DFT results

## monoclinic Br (C2/m), P = 2 GPa
r2SCAN+D3(BJ) results
atomic volume: 29.4 Å3/atom
expt.: Br (Cmce) at ambient pressure: volume 32.25 Å³/atom (80 K, diffraction)

## FeCoNi2 (I4/mmm), -1.2% biaxial strain in the (001) plane
PBEsol+DMFT results
largest lasting magnetic moment of any d shell in the paramagnetic regime: 2.273 Bohr magnetons
maximum equal-time d-shell moment: 2.603 Bohr magnetons

## cubic Nb-Cr compound Nb₃Cr₅ (Im-3m)
r2SCAN results
ΔEf: 0.27 eV/atom

## monoclinic Ga₃BN₃P (Cm), P = 3 GPa
BEEF-vdW results
N(E) within ~0.2 eV of EF: 0.032 states/eV per atom

## hexagonal ordered Mo₀.₅W₀.₅N₂ (P-6m2), (11-20) in-plane biaxial strain of +1%
HSE06 results
computed VBM–CBM gap: 1.35 eV

## tetragonal CuInSe₂ (copper indium selenide) (P-4m2)
N12-SX results
computed VBM–CBM gap: 0.67 eV
expt.: CuInSe2 (chalcopyrite, I-42d): band gap 1.02 eV

## orthorhombic perovskite ScYO₃
G0W0+BSE results
ground-state direct-exciton binding energy: 0.602 eV
excitation energy of the lowest-lying bright excitonic state: 6.200 eV
strong-absorption onset (α = 10 μm⁻¹): 6.095 eV
reflectivity R(λ = 589 nm): 12.44 %
n(589 nm): 2.090

## tetragonal Al₃AgP₂Se₂ (P-4m2), cell parameters taken from AgAl₃As₂Se₂
WC results
effective mass of electrons: 0.15 m0

## rhombohedral SrCu₆F₈ (strontium copper fluoride) (R-3), (0001) in-plane biaxial strain of +1.5%
GW (G₀W₀@PBEsol) results
computed VBM–CBM gap: 1.37 eV

## tetragonal Nb-Ru-Mo compound Nb₂RuMo (P4/mmm)
PET-OMat-S (machine-learned potential) results
atomic volume: 16.5 Å3/atom

## PuRh3 (Pm-3m), +3% biaxial strain in the (110) plane, other dimensions held
PBEsol results
N(E) within ~0.2 eV of EF: 4.559 states/eV per atom
average electron speed at the Fermi level: 0.950 10⁵ m/s
E(ε) − E(0): 41.50 meV/atom
direction-averaged in-plane stress σip (positive for tension): 13.53 GPa

## hexagonal Co-Pd-Cu compound Co₄PdCu (P-6), uniaxially strained by +1.6% along [11-20]
optB88-vdW results
N(E) within ~0.2 eV of EF: 0.963 states/eV per atom
spin polarization near EF: -71.87 %
max. atomic spin moment ms: 1.686 Bohr magnetons

## triclinic C₁₇H₁₀N₅O₈S₄ (P-1)
PBEsol+D3(BJ) results
computed VBM–CBM gap: 0.76 eV

## Pb4GaTaO8 (Cmmm), at 2 GPa
HSE06 results
effective mass of electrons: 0.35 m0

## tetragonal Ta-Pd-Al compound TaPd₆Al (P4/mmm), uniaxially strained by -1% along [001]
EAM (force field) results
atomic volume: 15.4 Å3/atom

## body-centered cubic Ni
PBEsol results
remark: doubtful: the cell is unstable against strain in DFT
elastic stiffness c11: 168.0 GPa
elastic stiffness c12: 244.7 GPa
elastic stiffness c44: 172.7 GPa

## trigonal TlRuCrO₆ (thallium ruthenium chromium oxide) (P-31m)
SevenNet-0 (machine-learned potential) results
highest phonon frequency at q = 0 for the cell used in the calculation: 544.1 cm-1
energy relative to the P312 ordering: 28.82 meV/atom

## tetragonal Ba₂Pb₄HfO₈ (barium lead hafnium oxide) (I4/mmm), P = 6 GPa
N12-SX results
computed smallest direct gap: 1.826 eV

## orthorhombic MgZnGa₄O₈ (magnesium zinc gallium oxide) (Amm2)
PBEsol results
effective mass of electrons: 0.23 m0

## Mg3NbAu4 (P4/mmm)
BLYP results
N(E) within ~0.2 eV of EF: 0.458 states/eV per atom

## Ti4InGa (C2/m)
SevenNet-0 (machine-learned potential) results
remark: doubtful: it relaxed to a cell whose proportions differ from the given one's by over 8%; without LO-TO splitting
highest phonon wavenumber at q = 0 (without LO–TO splitting): 225 cm-1

## CoPd5 (Cmmm)
MACE-MPA-0 (machine-learned potential) results
atomic volume: 14.8 Å3/atom

## hexagonal MgZrTe₂ (magnesium zirconium telluride) (P6₃/mmc)
PET-OMat-S (machine-learned potential) results
atomic volume: 25.3 Å3/atom

## CuSbSe (Pmn21)
r2SCAN-L results
remark: doubtful: it includes the strain energy of another functional's geometry
ΔEf: -0.10 eV/atom